Simulation summary

Crystal, Symmetry, Functional, Volume [Å³ per atom], observed
Al1 As2 Ga3 Sb2, #156, SevenNet-0+D3(BJ) (machine-learned potential), 26, -
S1 Sb4 Se3 Te2, #6, r2SCAN+rVV10, 29, -
Co1 Ni1 Pd1 Pt1, #99, PBEsol, 13, -
Bi1 Li2 Nb1 O6, #148, MACE-MPA-0+D3(BJ) (machine-learned potential), 12, -
Sn3Si5, I-42m, vdW-DF-cx, 20, -
Ga2 O8 Sc2 Si1, #12, SevenNet-0 (machine-learned potential), 11, -
β-TaNO, -, SevenNet-l3i5 (machine-learned potential), 11, volume 10.76 Å³/atom (diffraction)
ordered Ca0.25Sr0.75, #221, PBE, 51, -
SrCaC2O6, R-3, LDA, 13, SrCaC2O6 (Pmc21): volume 12.24 Å³/atom (diffraction)
Ga3 O6 Sc1, #146, SevenNet-0 (machine-learned potential), 11, -
B3 Co2 Fe1 Mo3, #38, PBEsol, 10, -
Br4 Cl2 F6 Ti3, #12, PET-MAD-S 1.6+D3(BJ) (machine-learned potential), 24, -
FeNiO2, P4/mmm, PET-OMat-S (machine-learned potential), 10, -
Hg1 S1 Se7 Zn7, #6, Stillinger-Weber (force field), 23, -
La4 Pb3, #220, PBEsol, 33, volume 33.81 Å³/atom (diffraction)
Mg5 Se6 Te2 Zn3, #1, LDA, 25, -